First-principles data

Calculations on monoclinic Sm₂SCl₄ (space group C2/c, no. 15) with r²SCAN yield a volume of 24.4 Å³ per atom. When Sm2SCl4 (C2/c) is measured, the volume is 24.13 Å³/atom (diffraction).
Calculations on orthorhombic Ag₂RaGeTe₄ (space group I222, no. 23) with r²SCAN yield a mass per unit volume of 6.19 g/cm^3 and a crystal binding energy relative to isolated atoms of 3.12 eV/atom.
Calculations on triclinic PbMgB₂O₅ (space group P-1, no. 2) with r²SCAN yield a volume of 11.5 Å³ per atom.
Calculations on tetragonal LiN (space group P4/mmm, no. 123) with r²SCAN yield a total magnetic moment per atom of 0.00 Bohr magnetons per atom.
With r2SCAN+D4, we obtain for hexagonal NeLiBr (space group P6₃mc, no. 186) a ΔHf of -1.06 eV/atom.
With r²SCAN, we obtain for filled skutterudite Fe₄TlSb₁₂ a largest site-resolved magnetic moment of 1.74 μ_B, a magnetisation μ0M of 0.00 T, an abs(P(EF)) of 0.0 % and an energy change from FM to the most stable non-FM ordering of -72 meV per magnetic atom.
Calculations on tetragonal TlInS₂ (space group I4/mcm, no. 140) with r2SCAN+rVV10 yield a calculated VBM–CBM gap of 0.00 eV. As measured, TlInS2 (layered, C2/c) has a band gap of 2.28 eV (fundamental absorption edge).
Calculations on rhombohedral LiLu₂SbO₆ (space group R3, no. 146) with HSE06 yield a ΔHf of -2.64 eV/atom.
With r2SCAN+rVV10, we obtain for HgAuBr3 (space group Cc) a ΔHf of -0.30 eV/atom.
Calculations on orthorhombic Tl₂Cu₂SnSe₄ (space group C222, no. 21) with HSE06 yield a total magnetic moment per atom of 0.00 Bohr magnetons per atom.
With PBE, we obtain for trigonal Zr₂CrPd₃ (space group P-3m1, no. 164) a mass per unit volume of 8.72 g/cm^3, an energy relative to competing phases of 162 meV per atom, a crystal binding energy relative to isolated atoms of 5.06 eV/atom and an electronic DOS g(EF) of 0.70 per eV per atom.
Calculations on hollandite-type KRu₄O₈ with r²SCAN yield a mass per unit volume of 6.17 g/cm^3, an energy relative to competing phases of -8 meV per atom, a crystal binding energy relative to isolated atoms of 5.01 eV/atom and an electronic DOS g(EF) of 0.30 per eV per atom.
With r2SCAN+rVV10, we obtain for cubic Na₃SbSe₃ (space group Pm-3m, no. 221) a mass per unit volume of 3.73 g/cm^3, an energy relative to competing phases of 115 meV per atom, a crystal binding energy relative to isolated atoms of 2.92 eV/atom and an electronic DOS g(EF) of 0.01 per eV per atom.
Calculations on monoclinic CoB₂O₃F₂ (space group Cm, no. 8) with r2SCAN+U yield a calculated minimum direct band gap of 4.00 eV.
Calculations on hexagonal ScTiFe₃Ge (space group P6₃mc, no. 186) with r²SCAN yield a ΔHf of -0.37 eV/atom.
Calculations on rhombohedral BaLaScHfO₆ (space group R3, no. 146) with r²SCAN yield a volume of 14.0 Å³ per atom.
With r²SCAN, we obtain for tetragonal Zr₃MnOs₂ (space group P4/mmm, no. 123) a volume of 17.9 Å³ per atom.
Calculations on A15 Ti₃Sb with PBE yield a shear modulus μ of 24 GPa and an elastic modulus (E) of 67 GPa.
Calculations on rhombohedral Cs₃Au₃SbP (space group R3m, no. 160) with r2SCAN+rVV10 yield a mass per unit volume of 6.99 g/cm^3, an energy relative to competing phases of 5 meV per atom and a crystal binding energy relative to isolated atoms of 3.09 eV/atom.
With r2SCAN+U, we obtain for tetragonal Cr₂ReO₆ (space group P4₂/mnm, no. 136) a largest site-resolved magnetic moment of 2.43 μ_B and an energy change from FM to the most stable non-FM ordering of 7 meV per magnetic atom. As measured, it has an ordered moment of 1.63 μB (for Cr, 2 K, neutron powder diffraction).
With a fit to the RPA's screening (on r2SCAN's bands), we obtain for cubic Tl(PF₆)Ar₂ (space group Fm-3m, no. 225) a range-separation parameter of 1.35 Å⁻¹.
Calculations on CsVCl6 (space group C2/c) with PBE yield a volume of 31.4 Å³ per atom.
Calculations on MoIr3 (space group Pmmn) with r²SCAN yield a mass per unit volume of 19.37 g/cm^3, an energy relative to competing phases of 29 meV per atom, a crystal binding energy relative to isolated atoms of 7.08 eV/atom and an electronic DOS g(EF) of 0.62 per eV per atom.
With r2SCAN+rVV10, we obtain for monoclinic SnPO₄ (space group C2, no. 5) a volume of 13.7 Å³ per atom.
Calculations on monoclinic KLaPdO₃ (space group C2/m, no. 12) with PBE yield a mass per unit volume of 5.55 g/cm^3, an energy relative to competing phases of 8 meV per atom and a crystal binding energy relative to isolated atoms of 5.00 eV/atom.
With r2SCAN with spin-orbit coupling, we obtain for Cs3AgSn4 (space group Pmmn) a r²SCAN band gap including spin–orbit coupling of 0.91 eV.
Calculations on monoclinic Al₃CrV₂O₁₂ (space group C2/m, no. 12) (element: Li) with r²SCAN yield an average binding energy of interstitial Li of 3.13 eV/atom, a mean lithium intercalation potential of 3.13 V, a volumetric swelling on lithium uptake of 0.6 %, a moles of Li atoms taken up per mole of host formula units of 1 and an energy above competing phases after full Li insertion of 74 meV per atom.
With rev-vdW-DF2, we obtain for monoclinic LiBiO₂ (space group Cc, no. 9) a ΔHf of -1.49 eV/atom.
With r²SCAN, we obtain for Ca2MgAs2 (space group Cmc21) a mass per unit volume of 3.34 g/cm^3 and a crystal binding energy relative to isolated atoms of 3.59 eV/atom.
Calculations on orthorhombic WCoP (space group Pnma, no. 62) (compare: mixture) with PBEsol yield a PBEsol equilibrium volume of 11.85 Å³ per atom and a PBEsol formation energy of -0.559 eV/atom.
With a learned potential, which relaxed it where DFT didn't, we obtain for hexagonal Rb₂Mo₃Ru₃As₆ (space group P-6, no. 174) a MLFF-relaxed volume of 23.12 Å³ per atom, a MLIP formation energy of the MLIP-relaxed structure of -0.255 eV/atom and an energy above hull after MLIP-only relaxation of 118 meV per atom.
With r²SCAN, we obtain for monoclinic NaOCN (space group Cm, no. 8) a total magnetic moment per atom of 0.00 Bohr magnetons per atom.